GGA-PBEsol gives Co3NiPtCu3Al8 in Pmm2 a volume of 12.3 Å³ per atom.

GGA-PBE gives Mo2N in R-3m a volume of 12.1 Å³ per atom. In experiments on Mo2N (I41/amd), the volume is 11.76 Å³/atom (diffraction).

MACE-MPA-0+D3(BJ) (machine-learned potential) predicts that rhombohedral ordered ScIn₀.₂₅Ga₀.₂₅Al₀.₅O₃ in R3 has a volume of 10.7 Å³ per atom.

r2SCAN meta-GGA predicts that Y4Hf2TiSnO14 in C2/m has a volume of 12.6 Å³ per atom.

GGA-PBE gives Ba3Ta2O8 in R-3m a volume of 18.1 Å³ per atom.

PET-MAD-S 1.6 (machine-learned potential) gives tetragonal ordered Sn₀.₂₅Ge₀.₇₅ in P-4m2 a volume of 26.0 Å³ per atom.

GGA-PBEsol gives tetragonal ordered In₀.₅Al₀.₂₅Ga₀.₂₅Sb in I-42m a volume of 31.7 Å³ per atom.

PET-OMat-S (machine-learned potential) gives PdNiAlBi in Pmn21 a volume of 17.4 Å³ per atom.

PET-OMAD-S (machine-learned potential) gives rhombohedral Bi a volume of 34.4 Å³ per atom. In the lab, it shows a volume of 35.07 Å³/atom (78 K, diffraction).

PW91 gives Sn5Si3 in P-43m a volume of 29.9 Å³ per atom.

r2SCAN+D4 gives tetragonal ordered Na₀.₅Li₀.₅H in P4/mmm a volume of 11.1 Å³ per atom.

GGA-PBEsol predicts that Mg2Hg2ZnTe5 in Cm has a volume of 32.7 Å³ per atom.